At the MS1 level, orthorhombic MnCoSi (under biaxial strain of +2% in the (001) plane) shows a calculated Eg of 0.0 eV.

According to LDA, CeCoGeH in P4/nmm, No. 129 has a calculated Eg of 0.0 eV.

According to r2SCAN, Al3NO7 in R3m, No. 160 has a calculated Eg of 2.9 eV.

According to r2SCAN, monoclinic digallium triselenide (-2% [001] uniaxial strain) has a calculated Eg of 1.6 eV. Experimentally, unstrained Ga2Se3 (β, Cc) has a band gap of 1.98 eV (300 K, indirect, optical absorption).

At the HSE06 level, Mo3CAs in Cmcm, No. 63 (+1.5% equibiaxial strain in (001), other strain components zero) shows a calculated Eg of 0.0 eV.

At the AK13 level, Ga2TaSbO8 in Cmmm, No. 65 (under 6 GPa) shows a calculated Eg of 2.7 eV.

At the r2SCAN level, C22H16N2 in P2_1/c, No. 14 shows a calculated Eg of 2.1 eV.

According to LDA, Ge8SiC7 in P3m1, No. 156 (under 0.5 GPa) has a calculated Eg of 0.0 eV.

According to HSE06+D3, Ga7AlTe3Se5 in P3m1, No. 156 (under 8 GPa) has a calculated Eg of 0.7 eV.

At the HSE06 level, Sr3Hf2Se7 in I4/mmm, No. 139 shows a calculated Eg of 0.8 eV.

According to HSE06, KGeO in I4/mmm, No. 139 (fixed RbGeO cell) has a calculated Eg of 0.0 eV.

According to HSE06, gamma-iron disilicide has a calculated Eg of 0.0 eV. In the lab, FeSi2 (beta (orthorhombic), Cmce) shows a band gap of 0.81 eV (single crystal, 4 K, optical transmission).

At the PBEsol level, Sc2PtAl4Pb2 in I4/mmm, No. 139 (fixed Sc2PtAl4Ge2 cell) shows a calculated Eg of 0.0 eV.

According to HSE06, Sr2CuGaO3S in P4/nmm (+3.6% shear strain between [001] and [110]) has a calculated Eg of 2.0 eV. Measurements on unstrained Sr2CuGaO3S (P4/nmm) find a band gap of 2.43 eV (powder, diffuse reflectance).

According to r2SCAN+D3(BJ), C6H6Se4 in P21 has a calculated Eg of 0.9 eV.

At the PBEsol+DMFT level, Mn2Ni3 in R-3m, No. 166 (under biaxial strain of -1.2% in the (10-10) plane) shows a calculated Eg of 0.0 eV.

According to HSE06, Sc3Ga2Al3P8 in Cmm2 (+1.6% biaxial strain in the (001) plane, other dimensions held) has a calculated Eg of 1.7 eV.

According to HSE12s, Hf4Fe4Cu2Rh2AlIn3 in Fmm2, No. 42 (under biaxial strain of -0.5% in the (001) plane) has a calculated Eg of 0.0 eV.

At the HSE06@PBE level, Ge2SeTe in P2_1/m, No. 11 (remark: doubtful: the k-points may have missed a band edge, or a crossing of bands) shows a calculated Eg of 0.5 eV.

At the r2SCAN0 level, BiAgSeTe in R-3m, No. 166 shows a calculated Eg of 1.8 eV.

According to LDA, Ag2GeSSe2 in Cmc21 (+2.4% biaxial strain in the (001) plane) has a calculated Eg of 0.1 eV.

According to HSE06, HfZrTa4Mo2C6 in Pm, No. 6 (under biaxial strain of +1.5% in the (010) plane) has a calculated Eg of 0.0 eV.

According to HSE06, CsRbV2N4 in F-43m (-1.2% biaxial strain in the (001) plane) has a calculated Eg of 1.3 eV.

At the HSE06 level, Np2S5 in P42/nmc shows a calculated Eg of 0.0 eV.